## AgGaTe2 (I-42d), (110) surface
r2SCAN+rVV10 results
E_vac − E_VBM: 5.39 eV

## Ca8Mg8GeO4(AsO4)7F8 (C2), (100) surface
r²SCAN results
E_vac − E_VBM: 6.54 eV

## PbTiO3 (Amm2), (100) surface
r²SCAN results
E_vac − E_VBM: 5.69 eV
expt.: PbTiO3 (P4mm): ionisation energy 6.9 eV (valence band maximum relative to vacuum)

## ordered MgSe₀.₅S₀.₅ (112) surface (P4̄m2)
r²SCAN results
E_vac − E_VBM: 6.45 eV

## Cs₂RbYF₆ (110) surface (Fm3̄m)
r²SCAN results
E_vac − E_VBM: 7.51 eV

## YGaS₃ (010) surface (Ama2)
r2SCAN+rVV10 results
E_vac − E_VBM: 7.10 eV

## K₂Mn₃F₈ (100) surface (C2/m)
r2SCAN+U results
E_vac − E_VBM: 3.35 eV

## Co3Ta4Se12 (P-1), (001) surface
r2SCAN+rVV10 results
E_vac − E_VBM: 5.73 eV

## beta-Ga₂O₃ (100) surface (C2/m)
r2SCAN+rVV10 results
E_vac − E_VBM: 7.34 eV

## YAuO₂ (101̄0) surface (P6₃/mmc)
r²SCAN results
E_vac − E_VBM: 5.60 eV

## MoSeS (100) surface (Pnma)
r2SCAN+D4 results
E_vac − E_VBM: 5.47 eV

## BaHoAgTe₃ (011) surface (Cmcm)
r²SCAN results
remark: 4f levels left out
E_vac − E_VBM: 4.93 eV

## Ag2ZrTeO6 (R-3), (11-23) surface
r²SCAN results
E_vac − E_VBM: 5.19 eV

## Mg4ZnO5 (I4/m), (310) surface
r²SCAN results
E_vac − E_VBM: 4.94 eV

## YAlTeO6 (P312), (2-1-12) surface
r²SCAN results
E_vac − E_VBM: 6.78 eV

## BaCuSeF (102) surface (P4/nmm)
r2SCAN+rVV10 results
E_vac − E_VBM: 3.21 eV
expt.: BaCuSeF (P4/nmm): ionisation energy 5.17 eV (film, XPS/UPS)